Computed values

r2SCAN+rVV10 run on monoclinic Ag3Al5 (Cm, No. 8) finished: density = 5.88 g/cm3, formation energy with respect to competing phases = 12 meV atom⁻¹, E_coh per atom = 3.55 eV per atom, DOS at the Fermi level = 0.22 per eV per atom
r²SCAN run on ScSbO4 (P2/c), (11-1) surface finished: surface energy per unit area = 1.2 J/m²
r²SCAN run on monoclinic Ga3SbTe3(010) slab (Cm, No. 8) (remark: on (010), next to Ga and Te) finished: DFT-r2SCAN reaction barrier for H2 dissociation starting from the free molecule and clean surface = 0.611 eV, r2SCAN energy of H2 fragments coadsorbed on neighboring sites = 0.54 eV, r2SCAN transition-state energy for H2 dissociation = 0.61 eV
r2SCAN+rVV10 run on RuSb7As24Te48 (Cm) finished: density = 5.97 g/cm3, formation energy with respect to competing phases = 39 meV atom⁻¹, E_coh per atom = 2.76 eV per atom, DOS at the Fermi level = 0.16 per eV per atom
r²SCAN run on tetragonal ThMn2Si2 (I4/mmm, No. 139) finished: shear modulus G = 78 GPa, Young's modulus = 188 GPa
r2SCAN+rVV10 run on cubic ordered In1.5Al0.5O3 (Ia-3, No. 206) finished: mean atomic volume = 12 Å^3/atom
HSE run on triclinic Cu15VMo8O32 (P1, No. 1) finished: theoretical bandgap = 2.0 eV
r²SCAN run on monoclinic Li6Ba2Mg (C2/m, No. 12) finished: shear modulus G = 5 GPa, Young's modulus = 14 GPa
DFT-LDA run on rock-salt TiN finished: mean atomic volume = 9 Å^3/atom [lab value: volume = 9.51 Å³/atom (diffraction)]
r2SCANh run on monoclinic Zn8MoTe7O32 (C2, No. 5) finished: theoretical electronic band gap E_g with SOC included = 2.86 eV, density = 6.36 g/cm3, formation energy with respect to competing phases = 3 meV atom⁻¹
r²SCAN run on cubic Dy3In5O12 (Ia-3d, No. 230) finished: separation between the STH level and the top of the valence band = 1.45 eV, stabilisation energy of the self-trapped hole relative to the delocalised hole = 0.441 eV
r²SCAN run on tetragonal AgMg2AlS4 (I-42m, No. 121) finished: shallow-donor binding energy in the hydrogenic effective-mass approximation = 85.6 meV, orbit radius of a donor electron in the hydrogenic model = 12.3 Å, static permittivity ε_s in the screened Coulomb potential of a point charge = 6.9
HSE run on trigonal CaCd2Sb2 (P-3m1, No. 164) finished: total magnetic moment per atom = 0.0 μB per atom
r²SCAN run on tetragonal La4Mg(105) slab (I4/mmm, No. 139) finished: surface energy per unit area = 0.8 J/m²
r2SCAN+rVV10 run on TiO(SO4) (C2/c) finished: mean atomic volume = 12 Å^3/atom [lab value: TiO(SO4) (Pnma): volume = 12.95 Å³/atom (298 K, diffraction)]
GGA-PBEsol run on tetragonal Sm8Pd7TlSb16 (I-4m2, No. 119) (remark: 4f moments left out) finished: total magnetic moment per atom = 0.0 μB per atom